First-principles data

With HLE16, we obtain for GaGeO3 in P-31m, #162 an effective mass of electrons of 0.31 m0.
Calculations on SnO in Pca21, #29 (pressure: 4 GPa) with r2SCAN+rVV10 (remark: doubtful: the cell's symmetry or starting geometry may have kept it from a lower structure) yield a cell volume per atom of 16.0 Å³/atom. Measurements on SnO (P4/nmm) at ambient pressure find a volume of 17.46 Å³/atom (diffraction).
Calculations on Hg3Zn4S7 in I-4m2, #119 with PBEsol+D3 yield a theoretical energy gap of 0.88 eV.
Calculations on TaNiSi in C2/m, #12 with SevenNet-0 (machine-learned potential) yield a softest optical mode frequency at q = 0 (negative if unstable) of 81.42 cm-1.
With r2SCAN+rVV10+SOC, we obtain for β-WO3 in Pbcn, #60 (pressure: 3 GPa) a cell volume per atom of 12.5 Å³/atom. When WO3 (P21/c) at ambient pressure is measured, the volume is 13.22 Å³/atom (diffraction).
With DFT (r2SCAN), we obtain for Al2SbAs in P4/mmm, #123 (ε = +2.4% along [110], all other strain components zero) (remark: without LO-TO splitting) a maximum zone-center phonon frequency (no LO-TO splitting) of 276 cm-1.
Calculations on Ag2Pb2Se3 in C2/m with PET-OMat-S (machine-learned potential) yield a Hill shear modulus of 11.26 GPa, an aggregate Young's modulus Y (VRH) of 29.32 GPa, a Poisson's ratio (Hill) of 0.302, a polycrystalline longitudinal elastic wave velocity vl of 2.365 km/s, a transverse sound velocity vt of the polycrystalline aggregate of 1.259 km/s and a θD^el of 136.4 K.
Calculations on W2SO5 in P4mm, #99 with DFT (r2SCAN) (remark: without LO-TO splitting) yield a maximum zone-center phonon frequency (no LO-TO splitting) of 1059 cm-1.